DFT-PBEsol gives cubic intermetallic KIn2Ga (space group F-43m) a Hill-averaged shear modulus GH of 2.48 GPa, a Young's modulus (Voigt–Reuss–Hill average) of 7.25 GPa, a C11 of 39.24 GPa, a C12 of 25.63 GPa, a C44 of 1.06 GPa and a VRH Poisson's ratio of 0.460.

PET-OMat-S+D3(BJ) (machine-learned potential) gives 2H-indium arsenide a Hill-averaged shear modulus GH of 24.65 GPa, a Young's modulus (Voigt–Reuss–Hill average) of 63.99 GPa, a C11 of 87.60 GPa, a C12 of 41.58 GPa, a C13 of 27.69 GPa and a C33 of 105.9 GPa. In experiments on InAs (F-43m), the Young's modulus is 74 GPa. In experiments on InAs (zincblende, F-43m), the shear modulus is 31.4 GPa (isotropic polycrystal average).

PET-OMAD-S (machine-learned potential) predicts that tetragonal BaHfAg2Sb4 (barium hafnium silver antimonide) (space group P4mm) has a Hill-averaged shear modulus GH of 24.75 GPa, a Young's modulus (Voigt–Reuss–Hill average) of 65.26 GPa, a C11 of 88.66 GPa, a C12 of 56.96 GPa, a C13 of 45.22 GPa and a C33 of 73.23 GPa.

SevenNet-l3i5 (machine-learned potential) predicts that NbRu3O8 (space group Cmmm) has a Hill-averaged shear modulus GH of 63.68 GPa and a Young's modulus (Voigt–Reuss–Hill average) of 176.1 GPa.

MACE-MPA-0 (machine-learned potential) predicts that monoclinic ordered Hg0.5Zn0.5Se (space group P2) has a Hill-averaged shear modulus GH of 13.70 GPa, a Young's modulus (Voigt–Reuss–Hill average) of 37.54 GPa, a VRH Poisson's ratio of 0.370, an aggregate compressional wave velocity VP of 3.027 km s⁻¹, a transverse sound velocity vt of the polycrystalline aggregate of 1.376 km s⁻¹ and a θD from elastic constants of 159.4 K.

PET-OMat-S+D3(BJ) (machine-learned potential) gives gallium antimonide-I (at 4 GPa) a Hill-averaged shear modulus GH of 29.87 GPa, a Young's modulus (Voigt–Reuss–Hill average) of 78.08 GPa, a C11 of 93.34 GPa, a C12 of 54.34 GPa and a C44 of 39.77 GPa. In the lab, GaSb (F-43m) at ambient pressure shows a shear modulus of 34.2 GPa (isotropic average of measured elastic constants), a Young's modulus of 85 GPa (polycrystal, 298 K), a C11 of 87 GPa (single crystal) and a C12 of 40.23 GPa (single crystal, 300 K). In the lab, GaSb (cubic, F-43m) at ambient pressure shows a C44 of 43.3 GPa (298 K).

PET-MAD-S 1.6 (machine-learned potential) gives tetragonal CuZn2AlS4 (copper zinc aluminum sulfide) (space group I-42m) a Hill-averaged shear modulus GH of 32.73 GPa, a Young's modulus (Voigt–Reuss–Hill average) of 85.93 GPa, a C11 of 102.2 GPa, a C12 of 62.52 GPa, a C13 of 63.90 GPa and a C33 of 102.9 GPa.

MACE-MPA-0 (machine-learned potential) gives Li6HgO4 (space group P42/nmc) (remark: doubtful: the cell is unstable against strain in DFT) a Hill-averaged shear modulus GH of 27.80 GPa, a Young's modulus (Voigt–Reuss–Hill average) of 74.18 GPa, a C11 of 113.1 GPa, a C12 of 72.15 GPa, a C13 of 37.42 GPa and a C33 of 150.4 GPa.

PET-OMat-S (machine-learned potential) gives trigonal palladium metaarsenate (PdAs2O6) (space group P-31m) a Hill-averaged shear modulus GH of 62.01 GPa, a Young's modulus (Voigt–Reuss–Hill average) of 161.1 GPa, a C11 of 299.8 GPa, a C12 of 131.2 GPa, a C13 of 66.57 GPa and a C33 of 160.8 GPa.

DFT-PBE gives cubic rubidium fluoride (RbF) (space group Pm-3m) a Hill-averaged shear modulus GH of 11.14 GPa, a Young's modulus (Voigt–Reuss–Hill average) of 29.62 GPa, an energy relative to the rock-salt phase of 99.36 meV atom⁻¹ and a VRH Poisson's ratio of 0.329. Experimentally, RbF (NaCl structure, Fm-3m) has a Young's modulus of 33.35 GPa (polycrystal, 298 K, Voigt-Reuss-Hill average of single-crystal constants, from single-crystal elastic constants). Experimentally, RbF (rock salt, Fm-3m) has a shear modulus of 12.74 GPa (single crystal, 300 K, Hill average from single-crystal constants, ultrasonic pulse) and a Poisson's ratio of 0.299 (295 K, Hill average of single-crystal constants, ultrasonic pulse).

GFN1-xTB (tight binding) gives lonsdaleite (carbon) (space group P6_3/mmc) a Hill-averaged shear modulus GH of 513.4 GPa, a Young's modulus (Voigt–Reuss–Hill average) of 1164 GPa, a total energy with respect to the R-3m structure of -187.8 meV atom⁻¹, a VRH Poisson's ratio of 0.133 and a HV (empirical estimate) of 77.52 GPa. In the lab, C (Fd-3m) shows a Vickers hardness of 96 GPa. In the lab, C (diamond, Fd-3m) shows a shear modulus of 530 GPa, a Young's modulus of 1000 GPa and a Poisson's ratio of 0.07 (298 K).

PET-OMat-S (machine-learned potential) predicts that trigonal Al5GaN6 (aluminum gallium nitride) (space group P31m) has a Hill-averaged shear modulus GH of 121.7 GPa, a Young's modulus (Voigt–Reuss–Hill average) of 300.5 GPa, a C11 of 368.6 GPa, a C12 of 122.0 GPa, a C13 of 87.59 GPa and a C33 of 367.6 GPa.

PET-OMat-S (machine-learned potential) predicts that cubic BaSrV2O6 (barium strontium vanadium oxide) (space group Fm-3m) has a Hill-averaged shear modulus GH of 74.68 GPa, a Young's modulus (Voigt–Reuss–Hill average) of 193.6 GPa, a C11 of 220.4 GPa, a C12 of 127.4 GPa, a C44 of 102.5 GPa and a VRH Poisson's ratio of 0.296.

GFN1-xTB (tight binding) predicts that Pd (space group Fm-3m) has a Hill-averaged shear modulus GH of 8.16 GPa, a Young's modulus (Voigt–Reuss–Hill average) of 24.03 GPa, a C11 of 151.6 GPa, a C12 of 149.2 GPa and a C44 of 21.65 GPa. In the lab, it shows a shear modulus of 44.1 GPa (polycrystal, 293 K), a Young's modulus of 124 GPa (298 K), a C11 of 227.1 GPa (cubic, single crystal), a C12 of 176 GPa (single crystal, 300 K) and a C44 of 71.73 GPa (single crystal, 300 K).

DFT-PBEsol gives cubic SrHfO3 (space group Pm-3m) (at 4.5 GPa) a Hill-averaged shear modulus GH of 110.3 GPa, a Young's modulus (Voigt–Reuss–Hill average) of 278.2 GPa, a C11 of 414.1 GPa, a C12 of 84.25 GPa and a C44 of 83.78 GPa. Experimentally, SrHfO3 (orthorhombic perovskite, Pnma) at ambient pressure has a shear modulus of 87.9 GPa (ceramic, 298 K, 91% dense, ultrasonic pulse-echo) and a Young's modulus of 220 GPa (ceramic, 298 K, 91% dense, ultrasonic pulse-echo).

PET-MAD-S 1.6 (machine-learned potential) gives WC-type vanadium nitride a Hill-averaged shear modulus GH of 259.6 GPa, a Young's modulus (Voigt–Reuss–Hill average) of 603.8 GPa, a C11 of 623.9 GPa, a C12 of 140.6 GPa, a C13 of 84.30 GPa and a C33 of 830.4 GPa. When VN (NaCl type, Fm-3m) is measured, the shear modulus is 142 GPa and the Young's modulus is 357 GPa.

WC gives WZ aluminum arsenide (on the lattice of GaAs) a Hill-averaged shear modulus GH of 38.00 GPa, a Young's modulus (Voigt–Reuss–Hill average) of 96.86 GPa, a C11 of 127.8 GPa, a C12 of 49.84 GPa and a C13 of 35.73 GPa. In the lab, unstrained AlAs (F-43m) shows a shear modulus of 44 GPa and a Young's modulus of 116 GPa.

MACE-MPA-0 (machine-learned potential) predicts that monoclinic LuScAl2O6 (lutetium scandium aluminum oxide) (space group P2_1/c) has a Hill-averaged shear modulus GH of 66.61 GPa and a Young's modulus (Voigt–Reuss–Hill average) of 173.4 GPa.

DFT-PBEsol gives Cu (space group Fm-3m) (remark: doubtful) a Hill-averaged shear modulus GH of 62.32 GPa, a Young's modulus (Voigt–Reuss–Hill average) of 167.2 GPa, a C11 of 218.2 GPa, a C12 of 154.8 GPa, a C44 of 97.67 GPa and a VRH Poisson's ratio of 0.342. Experimentally, it has a shear modulus of 44 GPa (approximate value), a Young's modulus of 120 GPa (293 K, soft), a C11 of 170 GPa (single crystal, 300 K, ultrasonic pulse-echo), a C12 of 122 GPa (cubic, single crystal, 298 K, adiabatic), a C44 of 75.46 GPa (fcc, 300 K, resonant ultrasound spectroscopy) and a Poisson's ratio of 0.343 (annealed).

PET-OMat-S (machine-learned potential) gives monoclinic intermetallic KScAu2Al2 (space group Cm) a Hill-averaged shear modulus GH of 17.72 GPa and a Young's modulus (Voigt–Reuss–Hill average) of 47.00 GPa.

DFT (LDA) predicts that CdI2-type MgI2 (space group P-3m1) has a Hill-averaged shear modulus GH of 11.80 GPa, a Young's modulus (Voigt–Reuss–Hill average) of 29.64 GPa, a C11 of 53.03 GPa, a C12 of 15.18 GPa and a C13 of 8.63 GPa.

GFN1-xTB (tight binding) predicts that cubic titanium disulfide has a Hill-averaged shear modulus GH of 18.58 GPa, a Young's modulus (Voigt–Reuss–Hill average) of 46.30 GPa, a C11 of 47.15 GPa, a C12 of 22.06 GPa and a C44 of 24.17 GPa.

SevenNet-0 (machine-learned potential) predicts that In6NP5 (space group C222) has a Hill-averaged shear modulus GH of 22.94 GPa, a Young's modulus (Voigt–Reuss–Hill average) of 60.80 GPa, a VRH Poisson's ratio of 0.325, a HV (empirical estimate) of 3.464 GPa, an aggregate compressional wave velocity VP of 4.261 km s⁻¹ and a transverse sound velocity vt of the polycrystalline aggregate of 2.169 km s⁻¹.

SevenNet-l3i5 (machine-learned potential) gives monoclinic Mg2CdZnSe4 (magnesium cadmium zinc selenide) (space group C2/m) a Hill-averaged shear modulus GH of 16.76 GPa, a Young's modulus (Voigt–Reuss–Hill average) of 46.33 GPa, a VRH Poisson's ratio of 0.382, an aggregate compressional wave velocity VP of 4.077 km s⁻¹, a transverse sound velocity vt of the polycrystalline aggregate of 1.782 km s⁻¹ and a θD from elastic constants of 216.0 K.